Simulation summary

ordered NiZr0.625Ti0.375 in No. 139 was studied in EAM (force field), where its mean atomic volume equals 15.0 A^3/atom.
Within HSE06, Zn2Be2NaP3 in No. 166 (R-3m site ordering, fraction of unlike pairs = 100%) is found to have a mean atomic volume of 16.8 A^3/atom.
Within PBEsol, NiAs-type scandium monotelluride is found to have a mean atomic volume of 24.6 A^3/atom.
MnNi6Zn in P4/mmm was studied in PBEsol, where its mean atomic volume equals 10.8 A^3/atom.
Within r2SCAN, CoAgSn6 in R-3 is found to have a mean atomic volume of 24.3 A^3/atom.
TiS2O6 in No. 164 was studied in rev-vdW-DF2, where its mean atomic volume equals 13.7 A^3/atom.
Within rVV10, COTe in No. 160 (P = 1 GPa) is found to have a mean atomic volume of 23.9 A^3/atom.
Ag4TiGeSe2Te4 in Cm was studied in r2SCAN, where its mean atomic volume equals 29.2 A^3/atom.
Within r2SCAN-L, Fe6O in No. 162 is found to have a mean atomic volume of 11.5 A^3/atom.
Within LDA, 1T-platinum(IV) selenide (+0.5% [11-20] uniaxial strain) is found to have a mean atomic volume of 19.8 A^3/atom. In the lab, unstrained PtSe2 (P-3m1) shows a volume of 20.18 Å³/atom (diffraction).
InGa7Se5S3 in P3m1 (at 1.5 GPa) was studied in r2SCAN+D3(BJ), where its mean atomic volume equals 22.9 A^3/atom.
Within r2SCAN, Na2Ge2Se5 in No. 14 is found to have a mean atomic volume of 29.2 A^3/atom. In the lab, Na2Ge2Se5 (Pna21) shows a volume of 26.54 Å³/atom (293 K, diffraction).
Within SG4, Zr4C2PO in R-3m is found to have a mean atomic volume of 13.7 A^3/atom.
BiZr2Y2Sb in No. 63 was studied in r2SCAN, where its mean atomic volume equals 26.0 A^3/atom.
Pt3Te2 in No. 155 (-0.75% equibiaxial strain in (11-20)) was studied in r2SCAN, where its mean atomic volume equals 21.1 A^3/atom.
Within SevenNet-l3i5+D3(BJ) (machine-learned potential), Be2KBO3F2 in No. 167 is found to have a mean atomic volume of 11.8 A^3/atom. As measured, Be2KBO3F2 (R-3c) has a volume of 11.77 Å³/atom (298 K, diffraction).
TiZrMg2O6 in No. 146 (+3% equibiaxial strain in (11-20)) was studied in SevenNet-0 (machine-learned potential), where its mean atomic volume equals 11.6 A^3/atom.
Within r2SCAN-L, LuGa2Al2 in I4/mmm (+1% biaxial strain in the (001) plane) is found to have a mean atomic volume of 18.5 A^3/atom.
PbS2O8 in C2/m was studied in LDA, where its mean atomic volume equals 12.8 A^3/atom.
Within r2SCAN+D3(BJ), AlPd2Y in No. 194 (+2% equibiaxial strain in (0001)) is found to have a mean atomic volume of 18.8 A^3/atom.
VPt3Se4Te4 in P3m1 (spins alternating (0001) planes) was studied in rVV10, where its mean atomic volume equals 24.2 A^3/atom.
Within BEEF-vdW, CuAg2SbTe4 in No. 121 is found to have a mean atomic volume of 33.2 A^3/atom.
Within PBEsol, NbO2 in C2/m is found to have a mean atomic volume of 13.3 A^3/atom. In experiments on NbO2 (I41/a), the volume is 11.68 Å³/atom (diffraction).
Within N12, AuY3 in No. 63 is found to have a mean atomic volume of 27.6 A^3/atom.
Within HSE06, AgMn2Hf3 in No. 123 (P = 10 GPa) is found to have a mean atomic volume of 16.2 A^3/atom.
Within MACE-MPA-0 (machine-learned potential), SrBaGeS4 in No. 11 is found to have a mean atomic volume of 27.5 A^3/atom.
Sn2Pb2SeS3 in No. 65 (+0.5% [001] uniaxial strain) was studied in N12, where its mean atomic volume equals 25.8 A^3/atom.
Within PET-OMat-S (machine-learned potential), CoZrSi in No. 186 is found to have a mean atomic volume of 15.2 A^3/atom.
ordered Sc0.25Al0.75N in No. 215 was studied in PET-MAD-S 1.6 (machine-learned potential), where its mean atomic volume equals 11.4 A^3/atom.
VFeCoAg in Pmmm was studied in r2SCAN (remark: doubtful: it relaxed to a cell whose proportions differ from the given one's by over 8%), where its mean atomic volume equals 13.6 A^3/atom.
BiN2F5 in No. 71 (-1.5% equibiaxial strain in (100)) was studied in r2SCAN+D3(BJ), where its mean atomic volume equals 16.5 A^3/atom.
TiNbCo2Cu in P42/mnm was studied in PET-OMat-S (machine-learned potential), where its mean atomic volume equals 13.8 A^3/atom.